DFT results

compound & space group & case & experiment & method & remark & result \\
\hline
Ag2Sb2Se5S & Cm, monoclinic & - & - & HSE06 & doubtful: it includes the strain energy of another functional's geometry & formation energy -0.11 eV/atom \\
CoTeI & Pmmn, orthorhombic & 2D sheet, 3-layer & - & HSE06 & - & vacuum work function 5.08 eV \\
iridium lead germanide Ir2PbGe & Pmc21, orthorhombic & - & - & r²SCAN & - & average distance between Pb and its 6 nearest neighbours 2.733 angstrom \\
wurtzite-stannite MgCu2SiS4 & - & - & band gap = 3.2 eV (powder, UV/Vis/NIR diffuse reflectance) & mBJ & - & calculated largest gap near E_F 2.497 eV; calculated energy gap between occupied and unoccupied states 2.497 eV \\
CsCl-type VRu & - & Ag_V, sublattice concentration 1/16 & - & mBEEF & doubtful: it includes the strain energy of another functional's geometry & ΔE_sub 0.81 eV \\
Ta2MoPt & P4/mmm & - & - & HSEsol & - & mean density of states in a window of roughly ±0.4 eV centred on E_F 0.621 states/eV per atom \\
Cd3Zn2Se2Te3 & R3m, rhombohedral & (11-20) face, slab thickness = 8.7 Å & - & GGA-PBEsol & - & EA 3.97 eV \\
intermetallic ScRuIn & P-62m, hexagonal & (10-10) face, slab thickness = 4.4 Å & - & r²SCAN & - & vacuum work function 3.98 eV \\
intermetallic PtNi2 & I41/amd, tetragonal & (0 0 1) face, slab thickness = 5.5 Å & - & r²SCAN & - & surface energy γ 2.09 J/m² \\
NiTe & R3m & sheet, 3 layers & - & LDA & - & mean density of states in a window of roughly ±0.2 eV centred on E_F 0.747 states/eV per atom \\
RbMgBO3 & P213, cubic & - & - & EV93 & - & strong optical absorption onset E_onset at 10 μm⁻¹ 6.745 eV; 589 nm reflectivity 5.561 %; index of refraction at 589 nm 1.617; extinction coefficient κ (λ = 589 nm) 0.000; index of refraction at 193 nm 1.915; extinction coefficient κ (λ = 193 nm) 0.103 \\
intermetallic Np2Rh2In & P4/mbm, tetragonal & (1 0 0) face, slab thickness = 3.7 Å & - & LDA & - & net spin moment 1.55 μ_B/atom \\
Fe5Mn2Ni5 & C2/m & - & - & PET-OMat-S (machine-learned potential) & - & compression modulus 102 GPa \\
TaMo3S6Se2 & P-6m2, hexagonal & - & - & r²SCAN & - & mean density of states in a window of roughly ±0.4 eV centred on E_F 0.187 states/eV per atom \\
magnesium cadmium zinc selenide MgCd2Zn3Se6 & Cm, monoclinic & Au_Cd (site 2 of 2), sublattice concentration 1/6 & - & HSE06 & - & calculated largest gap near E_F 1.584 eV; calculated energy gap between occupied and unoccupied states 0.000 eV \\
Ag2HgSiOTeSe2 & Cm, monoclinic & - & - & SevenNet-0 (machine-learned potential) & - & compression modulus 27 GPa \\